Calculated properties

According to PBE0+SOC, ordered ZnHf0.5Ti0.5O3 (R3) has a K0 of 205 GPa. At the MACE-MPA-0 (machine-learned potential) level, MoNiAl2 (Fm-3m) shows a K0 of 168 GPa. At the hybrid DFT (HSE06) level, Al3AuP4 (P3m1) shows a K0 of 90 GPa. At the PET-OMAD-S (machine-learned potential) level, Tl2Mg6N (Fm-3m) shows a K0 of 50 GPa. According to DFT-PBEsol, BiNaSSe (R3m) has a K0 of 41 GPa. According to DFT-PBEsol, YSr3O (Pm-3m) has a K0 of 31 GPa. At the rVV10 level, ScLuCF2 (C2/m) shows a K0 of 61 GPa. According to DFT-PBEsol, SnIn2O5 (Cmcm) has a K0 of 150 GPa. At the PET-OMAD-S+D3(BJ) (machine-learned potential) level, InSb3STeSe4 (Cm) shows a K0 of 46 GPa. According to MACE-MPA-0 (machine-learned potential), ordered LiIn0.5Al0.5Se0.5S1.5 (P1) has a K0 of 39 GPa. At the EAM (force field) level, NiCuCo2Zr8 (P422) shows a K0 of 124 GPa. According to MACE-MPA-0 (machine-learned potential), YPdSi2 (R-3m) has a K0 of 123 GPa. According to PET-MAD-S 1.6 (machine-learned potential), Al4RuY5 (P4/mmm) has a K0 of 67 GPa. According to DFT-PBEsol, scheelite-type VScO4 (I4_1/a) has a K0 of 172 GPa. Experimentally, VScO4 (zircon, I41/amd) has a bulk modulus of 178 GPa (300 K, high-pressure powder XRD). According to hybrid DFT (HSE06), Sn2Cu2ZrY (P-6m2) has a K0 of 93 GPa. At the PET-MAD-S 1.6 (machine-learned potential) level, BiBa2Cs2Sb (P-4m2) shows a K0 of 16 GPa. At the DFT-PBEsol level, PbZr3O8 (C222) shows a K0 of 163 GPa. According to DFT-PBEsol, SrCaMgAsP (Cmc21) has a K0 of 47 GPa. At the hybrid DFT (HSE06) level, La4SeS3Cl4 (Pm) shows a K0 of 61 GPa. At the PET-MAD-S 1.6+D3(BJ) (machine-learned potential) level, ordered BiSeBr0.75Cl0.25 (Cm) shows a K0 of 23 GPa. According to DFT-PBEsol, ordered LaInTe0.5Se1.5 (Pm) has a K0 of 61 GPa. At the PBEsol+D3 level, BSiPN4 (R3) shows a K0 of 204 GPa. At the MACE-MPA-0 (machine-learned potential) level, BiBa2KO5 (Immm) shows a K0 of 66 GPa. According to DFT-PBEsol, La2Ru3Co (R-3m) has a K0 of 150 GPa. At the MACE-MPA-0 (machine-learned potential) level, Bi6Mg4O13 (Amm2) shows a K0 of 51 GPa. At the MACE-MPA-0 (machine-learned potential) level, Pt2RhAl (P4/mmm) shows a K0 of 225 GPa. At the DFT-PBEsol level, K2CdSnS4 (I-42m) shows a K0 of 26 GPa. According to PET-OMat-S (machine-learned potential), Pt5Ru (Cmmm) has a K0 of 240 GPa. According to EAM (force field), Pd7Ti (I4/mmm) has a K0 of 164 GPa. At the PET-MAD-S 1.6+D3(BJ) (machine-learned potential) level, CdAgKSe2 (P2/c) shows a K0 of 21 GPa. At the DFT-PBEsol level, Sn2Si2CGe3 (Pmm2) shows a K0 of 78 GPa. At the PET-MAD-S 1.6 (machine-learned potential) level, Al2CdZn2 (I4/mmm) shows a K0 of 69 GPa.